crystal  space group  case  method  result  experiment
cubic Ni$_{2}$CuSi  Fm$\bar{3}$m, #225  on the lattice of LiNi2Si  LDA (VWN)  magnetic moment 0.00 μB per atom  -
tetragonal ordered In$_{0.5}$Al$_{0.5}$Sb  P$\bar{4}$m2, #115  -1.5% biaxial strain in the (001) plane  GGA-PBEsol  out-of-plane strain normal to (001) 1.587 %  -
w-boron nitride  P6$_{3}$mc, #186  -  GGA-PBEsol  lowest q = 0 optical phonon frequency ν$_{opt}$ (minus sign if imaginary) 468.0 cm^-1; average κ$_{L}$ at 300 K 714.3 W/m·K; in-plane (⊥ c) lattice thermal conductivity at 300 K 728.6 W/m·K; lattice thermal conductivity in the c direction at 300 K 685.8 W/m·K; isotropic average of the lattice thermal conductivity tensor at 300 K in the absence of isotopic disorder 1329 W/m·K  BN (P63/mmc): thermal conductivity 4.8 W/(m K) (along c, 295 K, time-domain thermoreflectance); BN (cubic, F-43m): thermal conductivity 740 W/(m K) (296 K); BN (h-BN, P63/mmc): thermal conductivity 602 W/(m K) (in the basal plane, 298 K, trilayer, uncertainty 247)
CoPtNiAl3  P4mm  -  PET-OMat-S (machine-learned potential)  formation energy per atom -0.72 eV/atom  -
rock-salt zirconium monocarbide  -  at 2 GPa  GGA-PBEsol  dimensionless electron–phonon coupling λ$_{el}$-ph 0.169; electron mean free path at 300 K 23.05 nm  -
rhombohedral CsO$_{3}$Cl  R3m, #160  -  r²SCAN  calculated energy band gap 5.85 eV  -
B1 hafnium mononitride  -  +3% uniaxial strain along [001], other dimensions held  GGA-PBEsol  lowest q = 0 optical phonon frequency ν$_{opt}$ (minus sign if imaginary) 420.2 cm^-1; basal-plane resistivity due to electron-phonon scattering at 300 K 12.02 uOhm cm; 300 K lattice-scattering resistivity along c 16.53 uOhm cm; dimensionless electron–phonon coupling λ$_{el}$-ph 0.814; electron mean free path at 300 K 5.203 nm  unstrained HfN (rock-salt, Fm-3m): resistivity 33 μΩ cm (bulk, approximate)
cubic ordered Cs$_{0.25}$Na$_{0.75}$F  Pm$\bar{3}$m, #221  -  GGA-PBEsol  CBM effective mass 0.53 m0  -